Computed values

compound  symmetry  system  functional  remark  result  measured
Ru2PtNi  C2/m  (010) surface, 4.0 Å film  DFT (PBE)  -  density of states within about 0.2 eV of the Fermi energy 2.147 states/eV per atom  -
AgLiCl$_2$(10-10) slab  R-3m  7.5-Å-thick slab  HSE03  -  computed E$_g$ 3.4 eV  -
Cu$_2$NI(100) slab  I-4m2  7.1-Å-thick slab  DFT-LDA  -  work function 5.4 eV  -
GaAl$_3$As$_2$SbP  Pm  Cd-on-Ga substitution, site fraction 1/4  PBE+D3(BJ)  -  computed highest occupied to lowest unoccupied eigenvalue gap 0.000 eV  -
B3 aluminium phosphide(110) slab  -  7.8-Å-thick slab  HSEsol  -  IP 6.3 eV  -
AlBAs$_2$  P-4m2  neutral B vacancy, 32-site supercell  HSEsol  doubtful: the k-mesh, or the interpolation on it, may be too coarse  total spin moment m$_s$ of the cell 0.000 μ_B; largest local spin magnetic moment μ$_{spin}$ 0.000 μ_B  -
CdHgBe$_2$S$_4$(11-20) slab  P3m1  9.3-Å-thick slab  PET-MAD-S 1.6 (machine-learned potential)  -  surface energy 0.1 J/m²  -
zincblende gallium(III) phosphide(110) slab  F-43m  5.8-Å-thick slab  PBEsol+D3(BJ)  -  electron affinity (EA) 5.1 eV  electron affinity = 3.74 eV ((110) face, photoemission ionisation energy less the band gap)